rhombohedral Al4C3 by HSE -> average volume per atom 11.4 Å³/atom [measured: volume 11.42 Å³/atom (diffraction)]
tetragonal BaTiO3 (space group P4mm) by r2SCAN+rVV10 -> average volume per atom 12.8 Å³/atom [measured: volume 12.86 Å³/atom (diffraction)]
LiGe (space group Imma) by r²SCAN -> average volume per atom 17.0 Å³/atom [measured: LiGe (I41/a): volume 17.23 Å³/atom (293 K, diffraction)]
Nb6InAs (space group F4132) by r2SCAN+rVV10 -> average volume per atom 17.7 Å³/atom
Re2AgB3 (space group P-3m1) by r2SCAN+rVV10 -> average volume per atom 10.9 Å³/atom
CsRbCd2MnTe4 (space group Ima2) by r2SCAN+rVV10 -> average volume per atom 36.0 Å³/atom
Sc2Cu2In (space group P4/mbm) by r²SCAN -> average volume per atom 17.9 Å³/atom
BaPdF5 (space group C2/c) by r²SCAN -> average volume per atom 14.7 Å³/atom
CsNiO2 (space group P622) by r2SCAN+U -> average volume per atom 19.8 Å³/atom
YNiBe2 (space group R-3m) by r²SCAN -> average volume per atom 13.6 Å³/atom
Na2W2O7 (space group Cmc21) by r²SCAN -> average volume per atom 12.6 Å³/atom [measured: Na2W2O7 (Cmce): volume 14.36 Å³/atom (diffraction)]
MgGaB6 (space group Cmce) by r2SCAN+rVV10 -> average volume per atom 9.5 Å³/atom
BaCaMgWN4 (space group P-1) by r²SCAN -> average volume per atom 15.7 Å³/atom
Mg3Al4C4S (space group R-3m) by r²SCAN -> average volume per atom 12.3 Å³/atom
SrOsRhP2 (space group I-4m2) by r²SCAN -> average volume per atom 18.8 Å³/atom
Li2MgMo6CN8 (space group R3m) by r²SCAN -> average volume per atom 9.7 Å³/atom
LiZn3 (space group P-3m1) by r²SCAN -> average volume per atom 14.7 Å³/atom
Si6As8Se3 (space group P31m) by r2SCAN+D4 -> average volume per atom 24.9 Å³/atom
SnV4O9 (space group P4/n) by r2SCAN+U -> average volume per atom 12.3 Å³/atom
Sr4Be2Al6O3(BO3)8 (space group R32) by PBE0 -> average volume per atom 14.1 Å³/atom
HgBSe (space group R-3m) by r2SCAN+rVV10 -> average volume per atom 19.9 Å³/atom
Sr2Tl (space group P-62m) by r²SCAN -> average volume per atom 40.3 Å³/atom
thiogallate-type CdAl2S4 by r2SCAN+rVV10 -> average volume per atom 22.3 Å³/atom [measured: volume 22.82 Å³/atom (diffraction)]
CO2 (space group R-3m) by r2SCAN+rVV10 -> average volume per atom 13.6 Å³/atom [measured: CO2 (Pa-3): volume 14.82 Å³/atom (150 K, diffraction)]